Compound, Symmetry, System, Theory, Remark, Result, observed
Sr2TiNbO6 (strontium titanium niobium oxide), #123, biaxially strained by +2.25% in the (001) plane, MACE-MPA-0 (machine-learned potential), -, "energy relative to the unstrained cell 13.75 meV/atom; mean in-plane stress, positive in tension 7.221 GPa", -
Mo2Si (molybdenum silicide), #140, -, optB88-vdW, -, theoretical band gap 0.00 eV, -
AlB2N2P, #38, -, rVV10, doubtful, hole mass (harmonic mean over directions) 0.763 m_e, -
FeSi-type CoSi, -, biaxially strained by +2.4% in the (111) plane, GFN1-xTB (tight binding), -, volume 11.7 Å³/atom, -
NaLaHf2S6 (sodium lanthanum hafnium sulfide), #38, -, r²SCAN, doubtful: it includes the strain energy of another functional's geometry, energy of formation -1.81 eV/atom, -
AlInO3, R32, -, SevenNet-0 (machine-learned potential), -, energy of formation -2.23 eV/atom, -
Mg2CdZnO4, P4/mmm, -, PBE, -, volume 11.1 Å³/atom, -
Ga2AlAs3 (gallium aluminum arsenide), #8, -1% uniaxial strain parallel to [100], MACE-MPA-0 (machine-learned potential), -, "energy relative to the unstrained cell 0.702 meV/atom; uniaxial stress, positive in tension -0.953 GPa", -
TaTi3Si4 (tantalum titanium silicide), #47, +2% uniaxial strain parallel to [001], revTPSS, -, density of states within about 0.2 eV of the Fermi level 0.535 states/eV per atom, -
tetragonal GeO2, -, +0.8% uniaxial strain parallel to [100], HSE06@PBE, -, theoretical band gap 2.94 eV, "unstrained GeO2 (rutile, P42/mnm): band gap 4.68 eV (10 K, optical absorption)"
ilmenite-type O3SiZn, #148, +0.75% uniaxial strain parallel to [1-100], PBE, -, lattice constant c 13.98 Å; density 5.023 g/cm³; mean distance to the nearest neighbour 1.832 Å; shortest distance from Zn to its first shell of neighbours 1.986 Å; longest distance from Zn to its first shell of neighbours 1.998 Å; mean transverse strain -0.208 %, "unstrained O3SiZn (ilmenite, R-3): a = 4.746, c = 13.757 Å, density 5.253 g/cm³ (X-ray density, powder X-ray diffraction)"
Al, #220, -, LDA, doubtful, density of states within about 0.2 eV of the Fermi level 0.394 states/eV per atom, -
SrZnSn2O6, P4/mmm, -, rigid-ion Morse (force field), -, shear modulus (Hill average) 86.66 GPa; Young's modulus (Hill average) 218.5 GPa; elastic constant C11 291.9 GPa; elastic constant C12 84.80 GPa; elastic constant C13 80.35 GPa; elastic constant C33 295.0 GPa, -
Fe2CoNi2, R-3m, -, PBEsol, -, lattice constant a 2.474 Å; lattice constant c 30.29 Å; density 8.938 g/cm³; mean distance to the nearest neighbour 2.461 Å, -
Hg3SSeTe, #44, -, Stillinger-Weber (force field), -, shear modulus (Hill average) 17.11 GPa; Young's modulus (Hill average) 46.17 GPa; Poisson's ratio (Hill average) 0.349; longitudinal speed of sound in a polycrystal 3.025 km/s; transverse speed of sound in a polycrystal 1.455 km/s; elastic Debye temperature 158.9 K, -
InGaPSb, Pmm2, -, PET-OMAD-S (machine-learned potential), -, volume 26.8 Å³/atom, -
Cd2BiAsS6, P-31m, P-31m order with 67% unlike pairs, PBE, -, lattice constant a 6.608 Å; lattice constant c 6.787 Å; density 4.536 g/cm³; mean distance to the nearest neighbour 2.528 Å, -
Co-Ag-Pd compound Co2AgPd, #10, spin-restricted, PBEsol, -, lattice constant a 4.512 Å; lattice constant b 2.635 Å; lattice constant c 4.600 Å; density 10.73 g/cm³; mean distance to the nearest neighbour 2.612 Å, -
CsHgBr3 (cesium mercury bromide), #194, -, PET-OMat-S (machine-learned potential), -, energy of formation -1.13 eV/atom, -
Ti-Ta-Nb-Ni compound TiTaNbNi9, #99, -, MACE-MPA-0 (machine-learned potential), -, energy of formation -0.27 eV/atom, -
TaNbVN3 (tantalum niobium vanadium nitride), #156, -, SevenNet-l3i5 (machine-learned potential), -, elastic constant C44 87.69 GPa, -
TiHf2VSi4 (titanium hafnium vanadium silicide), #47, -, MACE-MPA-0 (machine-learned potential), -, lowest optical phonon at the zone centre (negative if imaginary) -99.57 cm⁻¹, -
Pb3Ge5 (lead germanide), #25, -, PET-OMat-S (machine-learned potential), -, bulk modulus 39 GPa, -
C5GeSi4Sn2, #156, -, rev-vdW-DF2, -, lattice constant a 3.167 Å; lattice constant c 19.33 Å; density 4.771 g/cm³; mean distance to the nearest neighbour 1.999 Å; shortest distance from Si to its first shell of neighbours 1.884 Å; longest distance from Si to its first shell of neighbours 1.935 Å, -
BrClN2Th2, #11, biaxially strained by -1.5% in the (001) plane, PBEsol, -, "energy relative to the unstrained cell 4.108 meV/atom; mean in-plane stress, positive in tension -2.332 GPa", -
6H-SZn, -, -4.5% uniaxial strain parallel to [0001], PET-OMAD-S (machine-learned potential), -, "energy relative to the unstrained cell 14.97 meV/atom; uniaxial stress, positive in tension -5.416 GPa", -
orthorhombic antiperovskite AsCa3N, -, -, PBEsol, -, lattice constant a 6.646 Å; lattice constant b 9.442 Å; lattice constant c 6.646 Å; density 3.331 g/cm³; mean distance to the nearest neighbour 2.508 Å; shortest distance from Ca to its first shell of neighbours 2.372 Å, "a = 6.725, b = 9.54, c = 6.73 Å (diffraction, on the paper's own axes)"
NbWS4 (niobium tungsten sulfide), -, "isolated sheet, ε_biax = -1.5% in plane", PET-OMat-S (machine-learned potential), without LO-TO splitting, top optical phonon 423 cm-1, -
Ti-Co-Al compound TiCo2Al, #123, -3% uniaxial strain parallel to [001], PBE, -, theoretical band gap 0.00 eV, -
Na2TaNbO6 (sodium tantalum niobium oxide), #146, -, vdW-DF-C09, -, mean electron mass 0.63 m_e, -
SSeZr, -, "isolated sheet, lattice parameters set to TiSSe values", HSEsol, doubtful: this k-mesh is coarse for a metal, work function 5.47 eV, -
Nb-Mo-Ir-Ag compound NbMoIrAg, #25, lattice parameters set to WMoIrAg values, PBE, -, density of states within about 0.2 eV of the Fermi level 0.733 states/eV per atom; mean Fermi velocity 3.856 10⁵ m/s, -